DFT results

* AcCd2BiO6 in R3: HSE06 mean electron mass 0.29 electron masses
* Zn8S3Se4Te in P4/mmm: r2SCAN (remark: doubtful) density of states within about 0.4 eV of the Fermi level 0.195 states/eV per atom
* SiNH6F in R3m, rhombohedral: HSE06+D3 volume 10.2 Å³ per atom
* InAlGa2Cu4Pd4Sc4 in I-42m, tetragonal: SOGGA11 energy of formation -0.61 eV per atom
* Mo4Ta3 in I4/mmm, tetragonal: EAM (force field) elastic constant C44 100.7 GPa, Poisson's ratio (Hill average) 0.319, longitudinal speed of sound in a polycrystal 5.119 km/s, transverse speed of sound in a polycrystal 2.639 km/s, elastic Debye temperature 345.2 K
* CuAlS2 in R3m: optB88-vdW calculated band gap 0.00 eV [lab value: CuAlS2 (I-42d): band gap 3.46 eV]
* Sn4SbAs2 in P1, triclinic: LDA (remark: doubtful: it includes the strain energy of another functional's geometry) energy of formation 0.02 eV per atom
* Al4PtRu2 in R-3m, rhombohedral: PBEsol volume 14.7 Å³ per atom
* SnSi5C6 in R3, rhombohedral, uniaxial strain ∥ [0001]: -3%, transverse dimensions constant: GFN1-xTB (tight binding) hole mass (harmonic mean over directions) 0.920 m_e, energy relative to the unstrained cell 14.71 meV/atom, uniaxial stress, positive in tension -13.83 GPa
* Al4Ag2PtIr in P4mm, tetragonal, -1.5% axial strain in the [100] direction: MS-PBEl volume 15.0 Å³ per atom
* Ba2LuInAu2Te6 in C2/m: PET-OMat-S (machine-learned potential) bulk modulus 28 GPa
* PtTi3 in Pm-3m, cubic: PBEsol (remark: without LO-TO splitting) top optical phonon 294 cm⁻¹